Computed values

formula	symmetry	experiment	theory	remark	result
Li2TlPS4	I-42m, no. 121	-	HSE06	-	theoretical Eg (direct) 3.07 eV
CuHfTa2S6	P63/mcm, no. 193	-	r2SCAN+rVV10	-	total magnetic moment per atom 0.1 μ_B/atom
KMn2O4	P21/m, no. 11	-	r²SCAN	-	theoretical electronic band gap 0.8 eV
BaIr2SnGe	P4/nmm, no. 129	-	r²SCAN	-	crystallographic density Dx 10.43 g/cm^3; signed distance to the hull of all other phases (positive above) 38 meV/atom; atomization energy per atom 5.25 eV atom⁻¹; density of states at the Fermi level 0.26 per eV per atom
FeOCl-type zirconium nitride bromide	-	-	r²SCAN	-	theoretical electronic band gap 2.2 eV
Cs2O	R-3m	formation enthalpy = -345.9 kJ/mol (298 K, thermochemical tables)	PBE	-	E_f -1.0 eV atom⁻¹
TlNbO4	I41md	-	r2SCAN+rVV10	-	bulk modulus B0 192 GPa
KLiPbCl6	P-31c, no. 163	-	r2SCAN+rVV10	-	mean atomic volume 28 A^3/atom
RbCrCl3	P3121, no. 152	-	PBE+U	-	crystallographic density Dx 3.01 g/cm^3
Li2MnTeSe	I212121, no. 24	-	a study of an altermagnet's splitting in HSE06 (with r2SCAN's k-mesh correction)	from a coarse k-mesh	average altermagnetic spin splitting (HSE06) 0.084 eV
Ag2NiVS4	P-42c	-	r²SCAN	-	mean atomic volume 23 A^3/atom
Cs2Mn3S4	Ibam, no. 72	-	r2SCAN+rVV10	-	E_f -1.3 eV atom⁻¹